Computed values

| Formula | Symmetry | System | experiment | Method | Ionization potential (IP) [eV] |
|---|---|---|---|---|---|
| rock salt YN(100) slab | - | - | - | r2SCAN | 3.3 |
| YMoO₃(121) slab | Pnma | - | - | r2SCAN+U | 4.4 |
| AlPSe₂S₂(201̄) slab | C2 | - | - | r2SCAN | 6.3 |
| CaMg₂P₂(011̄1) slab | P3̄m1 | - | - | r2SCAN+rVV10 | 4.0 |
| Rb₃AuPb₄(110) slab | Pmmn | - | - | r2SCAN | 2.3 |
| ilmenite MgSnO₃(0001) slab | - | - | - | r2SCAN | 6.2 |
| AgCdGaTe₃(010) slab | Cm | - | - | r2SCAN+rVV10 | 5.3 |
| MgTeO₄(011) slab | P2₁/c | - | - | r2SCAN | 8.0 |
| Ag₂SiS₃(001) slab | P2₁/c | - | - | r2SCAN | 5.7 |
| CuAsS(100) slab | Pbcn | - | - | r2SCAN | 4.6 |
| alpha-Ga2O3 | R-3c | (0001) surface | - | r2SCAN | 7.0 |
| AgBi₅S₈(312̄) slab | C2/m | - | - | r2SCAN | 4.7 |
| berlinite (AlPO4) | P3121 | (01-12) surface | - | r2SCAN | 8.3 |
| BeSiAsP | Cc | (010) surface | - | r2SCAN | 5.6 |
| half-Heusler LiMgAs(100) slab | - | - | - | r2SCAN | 4.2 |
| CaIF | P4/nmm | (001) surface | - | r2SCAN | 6.8 |
| CaY₂BeO₅(011) slab | Pnma | - | - | r2SCAN | 5.5 |
| CaZrN2 | R-3m | (10-14) surface | - | r2SCAN | 3.4 |
| 1T-ZrSe₂(0001) slab | - | - | ZrSe2 (P-3m1): ionisation energy = 6.12 eV (single crystal, (001) face, photoemission) | r2SCAN+rVV10 | 6.0 |
| half-Heusler ZrCoSb | F-43m | (110) surface, no spin | - | r2SCAN | 4.0 |
| YBO₃(110) slab | Cmcm | - | - | r2SCAN | 6.4 |
| NaH(100) slab | Fm3̄m | - | - | r2SCAN+rVV10 | 4.4 |
| orthorhombic SrH₂(102) slab | - | - | - | r2SCAN | 5.1 |
| Y(NO3)3 | P21/c | (100) surface | - | r2SCAN | 8.6 |
| rhombohedral LaFeO₃(101̄4) slab | - | - | - | r2SCAN | 5.2 |
| B3 BeSe(110) slab | - | - | - | r2SCAN+rVV10 | 6.2 |
| Tl₂Sr(CO₃)₂(0001) slab | R3̄m | - | - | r2SCAN | 5.1 |
| SrO₂(201) slab | Immm | - | - | r2SCAN | 4.0 |
| Al₂O₃(100) slab | Pbcn | - | - | r2SCAN | 6.3 |
| double perovskite Ca₂NiWO₆(010) slab | - | - | - | r2SCAN+U | 6.5 |
| Ra2GaSbS5 | Pnma | (011) surface | - | r2SCAN+rVV10 | 4.8 |
| Bi₂GeS₄(0001) slab | R3̄m | - | - | r2SCAN+rVV10 | 6.2 |